{"compound": "C6H14F2N2O10Sn2", "space_group": "P-1, No. 2", "system": "external pressure of 1 GPa", "method": "rVV10", "volume per atom [Å³/atom]": 9.3, "observed": "C6H14F2N2O10Sn2 (P-1) at ambient pressure: volume = 9.83 Å³/atom (diffraction)"}
{"compound": "AlBN2", "space_group": "P-4m2, No. 115", "system": "biaxial ε∥ = -1.5%, (110) plane", "method": "DFT-PBEsol", "volume per atom [Å³/atom]": 7.9}
{"compound": "Ba3Sr2CaPd3Ag3", "space_group": "C2, No. 5", "system": "biaxial ε∥ = -2%, (100) plane", "method": "DFT-PBEsol", "volume per atom [Å³/atom]": 28.3}
{"compound": "Mn3GaVSe8", "space_group": "R3m, No. 160", "system": "biaxial ε∥ = -1%, (0001) plane", "method": "DFT-PBEsol", "remark": "doubtful", "volume per atom [Å³/atom]": 18.8}
{"compound": "Ba2Al2O5", "space_group": "P4/mmm, No. 123", "method": "hybrid DFT (HSE06)", "volume per atom [Å³/atom]": 13.2}
{"compound": "Nb4AlC3 MAX phase", "method": "MACE-MPA-0 (machine-learned potential)", "volume per atom [Å³/atom]": 13.1}
{"compound": "Mg2IrO4", "space_group": "P2/m", "method": "hybrid DFT (HSE06)", "volume per atom [Å³/atom]": 10.5}
{"compound": "YAu3As2", "space_group": "C2/m, No. 12", "method": "PET-OMAD-S (machine-learned potential)", "volume per atom [Å³/atom]": 19.7}
{"compound": "Ba2IrCuAl4", "space_group": "Amm2, No. 38", "method": "PET-MAD-S 1.6 (machine-learned potential)", "volume per atom [Å³/atom]": 23.7}
{"compound": "ZnAg2SnS4", "space_group": "I222, No. 23", "method": "DFT (r2SCAN)", "volume per atom [Å³/atom]": 22.6}
{"compound": "GaAl3P4", "space_group": "Pmm2, No. 25", "system": "biaxial ε∥ = +1.5%, (100) plane", "method": "SevenNet-0+D3(BJ) (machine-learned potential)", "volume per atom [Å³/atom]": 20.5}
{"compound": "Mg2Au3Ag4", "space_group": "C2/m, No. 12", "system": "external pressure of 20 GPa", "method": "DFT-PBEsol", "volume per atom [Å³/atom]": 14.9}
{"compound": "paraelectric BaAl2O4", "system": "+1.2% [0001] uniaxial strain", "method": "PET-MAD-S 1.6 (machine-learned potential)", "volume per atom [Å³/atom]": 15.0, "observed": "unstrained BaAl2O4 (P6322): volume = 14.82 Å³/atom (diffraction)"}
{"compound": "PbSbSe2I", "space_group": "C2/m, No. 12", "method": "hybrid DFT (HSE06)", "volume per atom [Å³/atom]": 33.3}
{"compound": "C32H34N2O2S2", "space_group": "P-1, No. 2", "system": "external pressure of 3 GPa", "method": "r2SCAN+rVV10", "volume per atom [Å³/atom]": 7.7, "observed": "C32H34N2O2S2 (P-1) at ambient pressure: volume = 9.44 Å³/atom (173 K, diffraction)"}
{"compound": "β-Li3TaO4", "system": "+2% [001] uniaxial strain", "method": "hybrid DFT (HSE06)", "volume per atom [Å³/atom]": 9.4, "observed": "unstrained Li3TaO4 (C2/c): volume = 9.39 Å³/atom (diffraction)"}